First-principles data

r2SCAN run on monoclinic ordered W0.4Mo0.6 (C2/m) finished: average DOS within approximately ±0.2 eV of the Fermi level = 0.497 states/eV per atom
r2SCAN run on trigonal ordered InP0.5Sb0.5 (P3m1), neutral antimony-on-phosphorus antisite defect, 36-atom simulation cell finished: theoretical energy gap between occupied and unoccupied states = 0.000 eV
LDA run on tetragonal ordered Zr0.5Ti0.5S (110) surface (P4mm), t_film = 4.9 Å finished: average DOS within approximately ±0.2 eV of the Fermi level = 0.683 states/eV per atom
vdW-DF2 run on orthorhombic VTiO4 (010) surface (Cmmm), t_film = 6.6 Å finished: electron affinity = 5.57 eV
GFN1-xTB (tight binding) run on hexagonal TiNbS4 (P-6m2), neutral titanium-on-niobium antisite defect, 24-atom simulation cell (remark: doubtful: it relaxed to a cell whose proportions differ from the given one's by over 8%) finished: average DOS within approximately ±0.4 eV of the Fermi level = 0.809 states/eV per atom
PBEsol run on orthorhombic CsNC (Amm2), neutral carbon-on-nitrogen antisite defect, 36-atom simulation cell finished: mean outward NN displacement Δr around the defect = 0.113 Å, largest displacement magnitude among host-lattice atoms = 0.113 Å
LDA run on orthorhombic ordered Sn0.5Ge0.25Si0.25 (Pmm2) finished: average DOS within approximately ±0.4 eV of the Fermi level = 0.105 states/eV per atom
PBE run on cubic In2Pt (111) surface (Fm-3m), t_film = 14.9 Å finished: workfunction = 4.08 eV
PBEsol run on rhombohedral TaHf3C2N2 (R-3m), substitutional zirconium on the hafnium site (next to 6 N), substituted fraction x = 1/12 finished: average DOS within approximately ±0.4 eV of the Fermi level = 0.280 states/eV per atom
PBEsol run on monoclinic InAl2B3N6 (Cm) finished: mean Al–neighbor distance (4 nearest neighbors) = 1.864 Å, mean In–neighbor distance (4 nearest neighbors) = 2.108 Å
HSE06 run on Ge3Sn3N8 (P-6) finished: theoretical electronic band gap = 2.08 eV
LDA run on orthorhombic NbTiO4 (100) surface (Cmmm), t_film = 13.1 Å finished: surface formation energy = 0.95 J m-2
PBE run on monoclinic CrF2 (010) surface (P21/c), t_film = 11.6 Å finished: maximum site-projected spin moment = 3.339 Bohr magnetons
PBE run on GaP, slab model of the (10-10) surface, film thickness ~10 Å finished: ionization energy = 5.22 eV
PBE run on monoclinic WCrTi4N6 (C2/m) finished: average DOS within approximately ±0.4 eV of the Fermi level = 0.472 states/eV per atom, spin polarisation in the vicinity of the Fermi level = 1.35 %, maximum site-projected spin moment = 2.132 Bohr magnetons
r2SCAN run on rhombohedral Ga2In3AsSb4 (R3m) finished: average DOS within approximately ±0.4 eV of the Fermi level = 0.059 states/eV per atom
r2SCAN run on orthorhombic Al2InSb3 (100) surface (Imm2), t_film = 4.4 Å finished: electron affinity = 3.61 eV
PBE run on W2Mo (Cmme) finished: average DOS within approximately ±0.2 eV of the Fermi level = 0.518 states/eV per atom
PBE run on trigonal ZnCdMgO3 (P3m1), substitutional indium on the zinc site, substituted fraction x = 1/4 finished: cell length a = 3.167 Å, unit cell dimension c = 7.945 Å, average of the 6 shortest interatomic distances from the doping site = 2.223 Å, ΔV_atom/V_atom = 3.903 %
PBEsol run on trigonal ordered Sn0.5Si0.125Ge0.375 (P3m1), substitutional indium on the tin site (next to 3 Ge and 1 Sn), doped with 25% indium, biaxially strained by +3% in the ordered crystal's own (0001) plane finished: average DOS within approximately ±0.4 eV of the Fermi level = 0.302 states/eV per atom
PBEsol run on orthorhombic SnCuAg2 (100) surface (Pmn21), t_film = 7.1 Å finished: workfunction = 4.58 eV
PBEsol run on orthorhombic La2Li2Si2Ge (Cmc21) finished: ρ_calc = 4.853 g/cm^3, mean distance to the closest neighbouring atom = 2.705 Å, cell length a = 4.477 Å, unit-cell parameter b = 18.70 Å, unit cell dimension c = 6.871 Å, mean Ge–neighbor distance (3 nearest neighbors) = 2.485 Å
r2SCAN run on orthorhombic GeS, ultrathin sheet, layer count 4 finished: ionization energy = 5.09 eV; vs experiment: GeS (orthorhombic (GeS-type, Pnma)): ionisation energy 5.7 eV (photoemission)
PBE run on orthorhombic Al2Ga2As3P (Fmm2) finished: mean As–neighbor distance (4 nearest neighbors) = 2.478 Å